Calculated properties

We ran r2SCAN+U on BaCoO2 (P3121, trigonal) and found that its cell volume per atom is 17 A^3/atom. Measurements on it find a volume of 16.62 Å³/atom (diffraction). When AgZn2InTe4 (I-42m, tetragonal) (temperature: 300) is calculated with r2SCAN+rVV10, the lattice thermal conductivity along the most conductive direction at 300 K (BTE, r2SCAN) is 3.85 W/(m K), the isotopically pure average lattice thermal conductivity at 300 K (r2SCAN, BTE) is 3.70 W/(m K), the four-phonon (4ph) share of scattering among the phonons responsible for heat transport at 300 K from the Peierls–Boltzmann equation in r2SCAN is 22.9 %, the r2SCAN BTE mean free path Λ50 at 50% thermal conductivity accumulation at 300 K is 99.7 nm, the a-axis lattice thermal conductivity at 300 K (r2SCAN, phonon BTE) is 3.85 W/(m K) and the κL along b at 300 K (r2SCAN, phonon BTE) is 3.85 W/(m K). When BaLaN4 (C2, monoclinic) is calculated with anisotropic Eliashberg theory in r2SCAN, the anisotropic Migdal–Eliashberg critical temperature Tc (r²SCAN, SOC-corrected where applicable) is 1.5 K. When K2MgTe4 (I-42d, tetragonal) is calculated with r2SCAN+rVV10, the net magnetization is 0.0 μ_B/atom. We ran r2SCAN+rVV10 on InO(OH) (Pmn21) and found that its enthalpy of formation is -1.6 eV atom⁻¹. When Na2BiSbSe4(11-3) surface (Cm, monoclinic) is calculated with r²SCAN, the surface energy σ is 0.3 J/m². We ran r²SCAN on ScCoSn (P-62m, hexagonal) and found that its net magnetization is 0.0 μ_B/atom. When Hf2SnO2 (I4/mmm, tetragonal) is calculated with r²SCAN, the cell volume per atom is 16 A^3/atom. We ran r²SCAN on Sc2SiS (I41/amd, tetragonal) (spin-orbit: if heavy) and found that its 300 K resistivity of 8-nm-wide square nanowires from r2SCAN, corrected for spin-orbit interaction where applicable is 59.5 μΩ cm. We ran phonons at Γ and the response to a field (r2SCAN+D4) on rhombohedral antimony tritelluride (R-3m, rhombohedral) and found that its AMSET input static dielectric constant ε0 is 152.1 and its effective polar-mode energy Epo is 17 meV. We ran r²SCAN on Y2Mn3Fe (R-3m, rhombohedral) (wavelength: 633, thickness: 10) and found that its b* is 2, its CIELAB chroma is 2, its flat-surface solar absorptance is 44 % and its visible light transmission (VLT) at 10 nm film thickness is 28 %. We ran r²SCAN on the (109) surface of Sr6CaBi2F10 (I4/mmm) and found that its surface energy σ is 0.5 J/m². When Cu2ZnSiTe3S (Cm, monoclinic) is calculated with r2SCAN's bands fitted to HSE06's (with spin-orbit coupling), the HSE06 band gap of the underlying bands, including spin–orbit coupling is 1.02 eV. We ran GGA-PBEsol on Be5Si3 (P63/mmc, hexagonal) and found that its cell volume per atom is 12 A^3/atom. We ran r²SCAN on MgIn4P4Te (Imm2, orthorhombic) and found that its high-frequency dielectric constant ε∞ (r2SCAN) is 8.63. When GeIr2Te3 (P21, monoclinic) (temperature: 300) is calculated with Boltzmann equation in PET-MAD, on a structure that the potential relaxed and DFT didn't (remark: without scattering by electrons), the BTE-calculated LTC along the b axis at 300 K using a machine-learning force field (MLFF) is 14.25 W/(m K) and the κph ∥ c (300 K, BTE, ML potential) is 13.86 W/(m K). When MgNiO2 (I41/amd, tetragonal) (temperature: 300, mass of: Mg, mass: 58.7) is calculated with Boltzmann equation in r2SCAN+U, with Mg's mass set to 58.7, the r2SCAN+U BTE mode-averaged phonon linewidth normalized by frequency at 300 K with mass substitution on one element is 1.54 %, the relative coherence contribution to the lattice thermal conductivity at 300 K (BTE, r2SCAN+U, mass of one element modified) is 1.58 %, the 4ph share of the total scattering rate of heat-carrying phonons at 300 K (r2SCAN+U phonon BTE, mass substitution on one element) is 7.3 % and the mean free path above which phonons carry half of the heat at 300 K (Boltzmann transport equation, r²SCAN+U, altered mass for one element) is 334.9 nm. When boron monophosphide (R3m, rhombohedral) (temperature: 300) is calculated with r2SCAN+rVV10, the κL along c at 300 K (r2SCAN-BTE) is 325.78 W/(m K). Measurements on BP (zincblende, F-43m) find a thermal conductivity of 4.6 W/(cm K), or 460 W/(m K). When YTiSbO6 (P312, trigonal) is calculated with r²SCAN, the ε∞ is 4.29, the minimum optical phonon frequency at q = 0 is 112 cm⁻¹, the frequency of the highest optical mode at the Γ point (LO–TO splitting included) is 731 cm⁻¹, the frequency of the softest polar mode is 112 cm⁻¹ and the birefringence in the static limit is 0.45. We ran r2SCAN, from the Fermi surface on LiAu2Ge (Fm-3m, cubic) and found that its direction-averaged plasma frequency is 5.60 eV. We ran r²SCAN on Fe2CoAs2P4 (P21/c, monoclinic) and found that its crystallographic density Dx is 6.09 g/cm³, its formation energy with respect to competing phases is 42 meV atom⁻¹ and its cohesive energy per atom is 4.07 eV atom⁻¹. We ran a model fitted to full electron-phonon transport (PBEsol, on bands fitted to HSE06's) on TmAgTe2 (P-3m1, trigonal) and found that its peak thermoelectric power factor for hole doping is 15 μW/(cm K²). We ran HSE on Gd2Y2HO4TeF (I-4m2, tetragonal) and found that its net magnetization is 0.0 μ_B/atom. We ran r²SCAN on MgCu4P2 (P42/mnm) and found that its cell volume per atom is 14 A^3/atom. When Ca2OBr2 (P21/m, monoclinic) is calculated with r²SCAN, the enthalpy of formation is -2.7 eV atom⁻¹. We ran r²SCAN on Ta3NbTc4(100) surface (Im-3m, cubic) and found that its surface energy σ is 3.3 J/m². We ran r²SCAN on the (100) surface of TiRu7O16 (Immm) and found that its surface energy σ is 1.1 J/m². When tristrontium magnesium disilicate (C2/c, monoclinic) is calculated with r²SCAN, the calculated VBM–CBM gap is 5.6 eV. As measured, Sr3MgSi2O8 (monoclinic P21/a, P21/c) has a band gap of 5.96 eV (powder, diffuse reflectance spectroscopy). When AlIrO4 (I41md, tetragonal) is calculated with r²SCAN, the G-modulus is 129 GPa and the Young's modulus (Y) is 331 GPa. When Sr2GeI2 (C2/m, monoclinic) is calculated with r²SCAN, the net magnetization is 0.0 μ_B/atom. When Cu2SiSe3 (Cc, monoclinic) is calculated with r2SCANh, the enthalpy of formation is -0.4 eV atom⁻¹. When TaMo8Fe (P4mm, tetragonal) is calculated with r²SCAN (remark: the magnetic order is undecided), the maximum atomic magnetic moment μ_max is 2.72 μB, the saturation magnetization is 0.17 T, the absolute spin polarisation at the Fermi level is 13 % and the min(E_non-FM) − EFM is 3.5 meV per magnetic atom.